DFT results

When Cr₄Mo₂V₃ (space group P3̄m1) (at 20 GPa) is calculated with r2SCAN meta-GGA, the mean atomic volume is 12.0 Å³/atom. When PtHfSr₂O₆ (space group C2/m) (at 5 GPa) is calculated with r2SCAN meta-GGA, the mean atomic volume is 12.6 Å³/atom. We ran r2SCAN meta-GGA on TaCrSr₂O₆ (space group P4/mcc) (remark: not the ground state) and found that its mean atomic volume is 12.4 Å³/atom. We ran PET-OMAD-S (machine-learned potential) on Au₄KRbCs₆P₄ (space group Cm) and found that its mean atomic volume is 32.3 Å³/atom. When Al₃NiRhPt (space group Pmmm) is calculated with DFT (PBEsol), the mean atomic volume is 13.1 Å³/atom. We ran HSE12 on La6Bi3PS2 (space group C2/m) and found that its mean atomic volume is 31.0 Å³/atom. When Cu6GaSb (space group Pmm2) (at 5 GPa) is calculated with SevenNet-0 (machine-learned potential), the mean atomic volume is 13.2 Å³/atom. When VCuF₆ (space group R3̄) is calculated with HSE06 hybrid DFT, the mean atomic volume is 13.3 Å³/atom. We ran r2SCAN meta-GGA on CrCo4Ga3 (space group P4/mmm) and found that its mean atomic volume is 11.6 Å³/atom. We ran WC on CsPbI3 (space group Cmcm) (+1.6% biaxial strain in the (001) plane) and found that its mean atomic volume is 45.0 Å³/atom. Experiment gives unstrained CsPbI3 (Pnma) a volume of 44.51 Å³/atom (295 K, diffraction). When Zn₃PbSeTe₃ (space group Amm2) is calculated with PET-OMat-S (machine-learned potential), the mean atomic volume is 31.6 Å³/atom. When Nb₂CSe₂ (space group R3̄m) (started as C2/m) is calculated with HSE06+D3(BJ), the mean atomic volume is 16.2 Å³/atom. We ran r2SCAN+rVV10 on Ge₃S₂Te₄ (space group P3m1) and found that its mean atomic volume is 25.4 Å³/atom. When ordered CdS₀.₇₅Te₀.₂₅ (space group C2/m) is calculated with PET-OMat-S (machine-learned potential), the mean atomic volume is 23.0 Å³/atom. We ran HSE06 hybrid DFT on AlGaBAs₃ (space group Cm) and found that its mean atomic volume is 19.4 Å³/atom. When Ni₃Cu₂Co₂ (space group Cm) is calculated with DFT (PBEsol), the mean atomic volume is 10.6 Å³/atom. When SrSbO₃ (space group C2/m) is calculated with PBEsol+D3(BJ), the mean atomic volume is 14.0 Å³/atom. We ran DFT (PBEsol) on Sn₂Ga₄La₃ (space group C2/m) and found that its mean atomic volume is 24.8 Å³/atom. We ran GFN1-xTB (tight binding) on MoNbS₄ (space group R3m) (at 3 GPa) and found that its mean atomic volume is 16.0 Å³/atom. When In₅NiY₃ (space group P6̄2m) is calculated with r2SCAN meta-GGA, the mean atomic volume is 23.5 Å³/atom. When HfCo2Ga (space group Fm-3m) is calculated with PET-OMat-S (machine-learned potential), the mean atomic volume is 13.6 Å³/atom. We ran optPBE-vdW on Zr₂NbTe₃SSe₂ (space group Cm) and found that its mean atomic volume is 27.7 Å³/atom. When quaternary Heusler GaCoFeMn is calculated with r2SCAN meta-GGA, the mean atomic volume is 12.0 Å³/atom. When Zr₃P (space group I4̄) is calculated with r2SCAN meta-GGA, the mean atomic volume is 19.8 Å³/atom.